First-principles data

## YIn(PO4)2 (space group I-4m2, tetragonal)
HSE06 results
volume: 11.5 Å³ per atom

## γ''-NbNi3 (space group I4/mmm, tetragonal)
r²SCAN results
volume: 12.1 Å³ per atom
measured: volume 12.14 Å³/atom (diffraction)

## Y4C5 (space group Pbam, orthorhombic), dilute B dopant
r²SCAN results
heat of solution of B on C's site: -0.54 eV
heat of solution of B on C's site at saturation: 0.80 eV
change of volume by one atom of B on C's site: 3.7 Å³

## NiPt4 (space group I4/m)
r²SCAN results
formation energy: -0.05 eV per atom